Calculated properties

Formula  Space group  experimental value  Theory  Calculated band gap [eV]
OYb  No. 225  OYb (Fm-3m): band gap = 0.25 eV (film, optical absorption)  HSE06  0.93